Calculated properties

| crystal | space group | expt. | functional | remark | result |
|---|---|---|---|---|---|
| La₂O₂Te (lanthanum oxytelluride) | I4/mmm, No. 139 | volume = 22.13 Å³/atom (diffraction) | DFT (r2SCAN) | - | volume 22 A^3/atom |
| Zr₉S₂(001) [I4₁/amd]/TiC(100) [Fm-3m] interface | - | - | r²SCAN+rVV10 | - | separation work 3.15 J/m²; shortest nearest-neighbor distance across the interface 2.18 Å; interfacial contact potential -0.970 eV |
| ScOBr/PdS₂ vdW heterojunction | - | - | r²SCAN+rVV10 | - | binding energy between the layers 11.0 meV/Å²; separation between the two sheets 3.30 Å; interface dipole -0.0177 eV |
| ZrSe₂/PtSTe vdW heterojunction | - | - | r²SCAN+rVV10 with HSE06 band edges | unreliable, as it has next to no gap; this method failed a lab check: barrier for holes | band offset VBM(PtSTe) − VBM(ZrSe₂) 0.801 eV |
| MoO₂(100) [P2₁/c]/TaO₂(101) [P4₂/mnm] interface, lattice match 2 | - | - | r²SCAN+rVV10 | - | separation work 3.60 J/m²; shortest nearest-neighbor distance across the interface 1.91 Å; interfacial contact potential 0.956 eV |
| R-3m RbLuSe2(10-14) on I41/amd ZrSiO4(110) | - | - | r²SCAN+rVV10 with HSE06 band edges | - | band offset VBM(RbLuSe₂) − VBM(ZrSiO₄) 4.11 eV; band offset CBM(RbLuSe₂) − CBM(ZrSiO₄) 0.277 eV |
| Fm-3m PbS(100) on Pm-3m BaZrO3(100) | - | - | r²SCAN+rVV10 | - | separation work 1.30 J/m²; shortest nearest-neighbor distance across the interface 2.68 Å; interface dipole 0.292 eV |
| P42/mnm IrO2(110) on P-4m2 CdZnTe2(001) [zincblende (100)] | - | - | r²SCAN+rVV10 | - | shortest nearest-neighbor distance across the interface 1.91 Å; interface dipole 2.17 eV |
| R-3m Sb2Te2Se(0001) on Fm-3m PbSe(111) | - | - | r²SCAN+rVV10 | - | separation work 0.351 J/m²; shortest nearest-neighbor distance across the interface 3.47 Å; interface dipole 0.435 eV |
| SiC(110) [F-43m] on Mg₃Sb₂(0001) [P-3m1] | - | - | r²SCAN+rVV10 with HSE06 band edges | - | band offset VBM(SiC) − VBM(Mg₃Sb₂) -1.10 eV; band offset CBM(SiC) − CBM(Mg₃Sb₂) 0.603 eV |
| Cmcm MgTi2O5(110) on R-3 MgTiO3(01-12) | - | - | r²SCAN+rVV10 | - | separation work 1.54 J/m²; shortest nearest-neighbor distance across the interface 1.86 Å; interface dipole -0.00522 eV |
| Pt(110) [Fm-3m]/MoGe₂(001) [Pnma] interface | - | - | r²SCAN+rVV10 | - | separation work 4.47 J/m²; shortest nearest-neighbor distance across the interface 2.38 Å; interfacial contact potential 1.16 eV |
| Pt₃La on top of SiO₂ | - | - | DFT (r2SCAN) | a learned potential made the glass | EWF 3.57 eV; Φ_m of the separated electrode 2.75 eV; unrelaxed interfacial separation energy per unit area 1.15 J/m² |
| ZnAl₂Te₄(100) [I-4]/WSe₂(0001) [P6₃/mmc] interface | - | - | r²SCAN+rVV10 | - | separation work 0.154 J/m²; shortest nearest-neighbor distance across the interface 3.65 Å; interface dipole -0.0536 eV |
| GaAsP (P content 43.75%)–AlAsP (P content 56.25%) heterointerface, strained to Al₀.₀₆₂₅Ga₀.₉₃₇₅As (110) | - | - | HSE06 + SOC | - | band offset CBM(AlAs₀.₄₃₇₅P₀.₅₆₂₅) − CBM(GaAs₀.₅₆₂₅P₀.₄₃₇₅) -0.209 eV; band offset VBM(GaAs₀.₅₆₂₅P₀.₄₃₇₅) − VBM(AlAs₀.₄₃₇₅P₀.₅₆₂₅) 0.610 eV; calculated band gap E_g of GaAs₀.₅₆₂₅P₀.₄₃₇₅ 1.59 eV; calculated band gap E_g of AlAs₀.₄₃₇₅P₀.₅₆₂₅ 1.99 eV |
| P4/mmm TiAl(001) on I-43d Sc4C3(100) | - | - | r²SCAN+rVV10 | - | shortest nearest-neighbor distance across the interface 1.98 Å |
| Y₂C(0001) [R-3m] on a ZrO₂(111) [Fm-3m] substrate | - | - | r²SCAN+rVV10 with HSE06 band edges | this method failed a lab check: a barrier's change between two metals on one substrate | n-type Schottky barrier 0.364 eV; p-type Schottky barrier 4.63 eV |
| P(010) [Cmce] on InGaO₃(10-12) [P6₃/mmc] | - | - | r²SCAN+rVV10 with HSE06 band edges | - | band offset VBM(P) − VBM(InGaO₃) 3.63 eV; band offset CBM(P) − CBM(InGaO₃) 0.730 eV |
| R-3 MgTiO3(10-14) on Fm-3m GeTe(110) | - | - | r²SCAN+rVV10 | - | separation work 0.517 J/m²; shortest nearest-neighbor distance across the interface 1.93 Å; interface dipole -0.192 eV |
| P6/mmm YSi2(10-11) on I41/a AgTcO4(001) | - | - | r²SCAN+rVV10 with HSE06 band edges | this method failed a lab check: a barrier's change between two metals on one substrate | n-type Schottky barrier 0.203 eV; p-type Schottky barrier 2.31 eV |
| P4/nmm ZrSiSe(001) on I-42d ZnSnAs2(100) | - | - | r²SCAN+rVV10 with HSE06 band edges | this method failed a lab check: a barrier's change between two metals on one substrate | n-type Schottky barrier -0.0650 eV; p-type Schottky barrier 0.708 eV |
| La₂O₃(110) [Ia-3] on KTbS₂(10-11) [R-3m] | - | - | r²SCAN+rVV10 with HSE06 band edges | 4f levels left out | band offset VBM(La₂O₃) − VBM(KTbS₂) -1.65 eV; band offset CBM(La₂O₃) − CBM(KTbS₂) 0.116 eV |
| Zr₂Ag₃ | P4/nmm, No. 129 | - | DFT (r2SCAN) | - | crystallographic density D_x 8.69 g/cm3; decomposition energy ΔE_d (compound minus competing phases) 15 meV atom⁻¹; E_coh 4.08 eV/atom; Fermi-level density of states 0.31 per eV per atom |
| CaGa₂Sb₂O₇ | R32, No. 155 | - | DFT (r2SCAN) | - | formation enthalpy -2.0 eV/atom |
| R-3m KPrTe2(10-14) on Fm-3m PbS(100) | - | - | r²SCAN+rVV10 with HSE06 band edges | 4f levels left out | band offset VBM(KPrTe₂) − VBM(PbS) -0.135 eV; band offset CBM(KPrTe₂) − CBM(PbS) 1.02 eV |
| ZnCdSe (Zn content 50%)–CdMgS (Cd content 62.5%) heterointerface, strained to InP (001) | - | - | HSE06 + SOC | - | band offset CBM(Cd₀.₆₂₅Mg₀.₃₇₅S) − CBM(Zn₀.₅Cd₀.₅Se) 0.234 eV; band offset VBM(Zn₀.₅Cd₀.₅Se) − VBM(Cd₀.₆₂₅Mg₀.₃₇₅S) 0.775 eV; calculated band gap E_g of Zn₀.₅Cd₀.₅Se 1.75 eV; calculated band gap E_g of Cd₀.₆₂₅Mg₀.₃₇₅S 2.76 eV |
| IrF₃(10-11) [R-3c] on SrTe(100) [Fm-3m] | - | - | r²SCAN+rVV10 with HSE06 band edges | - | band offset VBM(IrF₃) − VBM(SrTe) -1.22 eV; band offset CBM(IrF₃) − CBM(SrTe) -0.190 eV |
| Cu(111) [Fm-3m]/V₂AlC(0001) [P6₃/mmc] interface | - | - | r²SCAN+rVV10 | - | separation work 4.30 J/m²; shortest nearest-neighbor distance across the interface 2.44 Å; interfacial contact potential 0.0554 eV |
| ScNiSb(100) [F-43m] on GaSb(100) [F-43m], lattice match 2 | - | - | r²SCAN+rVV10 with HSE06 band edges | - | band offset VBM(ScNiSb) − VBM(GaSb) -0.0885 eV; band offset CBM(ScNiSb) − CBM(GaSb) -0.343 eV |
| R3m GeTe(11-20) on Pm-3m LaAlO3(110) | - | - | r²SCAN+rVV10 | - | separation work 0.576 J/m²; shortest nearest-neighbor distance across the interface 1.93 Å; interface dipole 0.844 eV |
| Sb₂Te₃/MoTe₂ vdW heterojunction | - | - | r²SCAN+rVV10 with HSE06 band edges | - | band offset CBM(Sb₂Te₃) − CBM(MoTe₂) -0.718 eV |
| PtCoO₂(01-12) [R-3m]/CuScO₂(10-10) [P6₃/mmc] interface | - | - | r²SCAN+rVV10 | this method failed a lab check: work of separation | separation work 1.27 J/m² |